First-principles data

Crystal & Space group & Theory & Result & lab value \\
\hline
tetragonal Rb$_2$KScF$_6$ & - & hybrid DFT (HSE06) & calculated direct band gap 8.88 eV & - \\
Ba$_4$AsCl$_5$ & Immm, no. 71 & r²SCAN+rVV10 & magnetization M 0.0 μB per atom & - \\
Cu$_5$Al$_2$B$_3$S$_{10}$ & C222, no. 21 & DFT (PBE) & formation energy -0.5 eV atom⁻¹ & - \\
Li$_2$SiO$_3$ & Cc, no. 9 & DFT (r2SCAN) & calculated density 2.55 g/cm³; decomposition energy (negative if stable) 37 meV/atom; cohesion energy 5.42 eV atom⁻¹ & Li2SiO3 (Cmc21): density 2.52 g/cm³ (298 K) \\
VAsO4 & Cmmm & r²SCAN+U & calculated density 5.41 g/cm³; decomposition energy (negative if stable) 24 meV/atom & - \\
VSCl3 & P2/c & r²SCAN+U+rVV10 & largest atomic magnetic moment 1.10 μ_B; J$_s$ 0.00 T; FM stabilisation energy against the most favourable competing order -45 meV per magnetic atom & - \\
YCo$_3$ & R$\bar{3}$m, no. 166 & DFT (r2SCAN) & calculated density 7.51 g/cm³; cohesion energy 4.66 eV atom⁻¹; density of states at the Fermi level 0.88 per eV per atom & - \\
ScSeI & Pmmn, no. 59 & DD-r²SCANH with spin-orbit coupling & calculated band gap 2.5 eV & - \\
orthorhombic Sb$_2$S$_3$ & - & r²SCAN+D4 & average volume per atom 25 A^3/atom & volume 24.16 Å³/atom (diffraction) \\
ordered Ba$_{0.5}$Sr$_{0.5}$HgO$_2$ & R$\bar{3}$m, no. 166 & G0W0 with the Bethe-Salpeter equation (from r²SCAN) & calculated G0W0+BSE optical gap 3.68 eV; G0W0-BSE energy of the first direct exciton 3.68 eV; calculated binding energy of the exciton associated with the optical gap 0.95 eV & - \\
(SBr$_3$)(SO$_3$Cl) & P$\bar{1}$, no. 2 & r²SCAN+D4 & magnetization M 0.0 μB per atom & - \\
Ca3Cd4Si2 & Cm & DFT (r2SCAN) & formation energy -0.4 eV atom⁻¹ & - \\